[r²SCAN] Pb3Sn2S3Se2 [I4mm]: volume = 27.3 Å³/atom
[GGA-PBEsol] ordered InAs0.5Sb0.5 [P4/nmm]: calculated band gap = 0.00 eV; vs experiment: InAs0.5Sb0.5 (alloy, zinc blende, F-43m): band gap 0.11 eV (film, 5 K, magneto-infrared transmission)